DFT results

formula	symmetry	experimental value	functional	result
lanthanum cobalt nitride La3Co2N4	I4/mmm, no. 139	-	DFT-r2SCAN	ρ 6.56 g cm⁻³; formation energy ΔE_cp relative to the most competing phases 173 meV per atom; E_coh per atom 5.36 eV/atom; DOS at the Fermi level 0.38 per eV per atom
K2SrCdBi2	Pmc21	-	r²SCAN+rVV10	K_0 24 GPa
α-V2CoO6	C2/m, no. 12	V2CoO6 (C2): volume 11.12 Å³/atom (diffraction)	r²SCAN+U	volume per atom 11.2 Å³/atom
intermetallic GdAu2	Fddd, no. 70	-	DFT-r2SCAN	K_0 100 GPa
intermetallic MgAuAl	F-43m, no. 216	-	DFT-r2SCAN	volume per atom 19.8 Å³/atom
cesium barium bromide CsBaBr3	R-3, no. 148	-	HSEsol	volume per atom 47.5 Å³/atom
scandium zirconium oxide Sc4Zr3O12	R3, no. 146	-	DFT-PBE	formation energy from the elements -3.47 eV/atom
Na8Li15F23	P-1	-	r²SCAN+rVV10	formation energy from the elements -3.05 eV/atom
tarbuttite (Zn2PO5H)	-	-	DFT-PBE	magnetization M 0.00 μ_B/atom
PdTl5Pb2	I4/m	-	DFT-r2SCAN	magnetization M 0.00 μ_B/atom
radium chromium oxide RaCrO4	I41/amd, no. 141	-	r²SCAN+U	formation energy from the elements -2.44 eV/atom
pseudobrookite-type TiGa2O5	-	-	DFT-r2SCAN	volume per atom 11.1 Å³/atom